orthorhombic V₅Zn (space group Cmmm) | r²SCAN+SOC | cell volume per atom 13.3 Å³/atom
HgI2 (space group Cmc21), at 1 GPa | HSE06+D3 | cell volume per atom 38.3 Å³/atom; vs experiment: HgI2 (Cmc21) at ambient pressure: volume 40.75 Å³/atom (diffraction)
Al4P3Sb (space group I-42m) | PET-OMat-S (machine-learned potential) | cell volume per atom 22.9 Å³/atom
hexagonal NbPtZn (space group P6̄m2) | DFT-r2SCAN | cell volume per atom 15.4 Å³/atom
monoclinic PtAgCu₃ (space group Cm) | DFT-HSE06 | cell volume per atom 13.9 Å³/atom
tetragonal ZrNb₂Si₂ (space group P4/mbm) | rVV10 | cell volume per atom 17.0 Å³/atom
trigonal AsSI (space group P3m1) | r²SCAN+D3(BJ) | cell volume per atom 26.7 Å³/atom
cubic Cu₃PS₄ (space group P4̄3m) | MS2 | cell volume per atom 17.3 Å³/atom; vs experiment: Cu3PS4 (Pmn21): volume 17.52 Å³/atom (diffraction)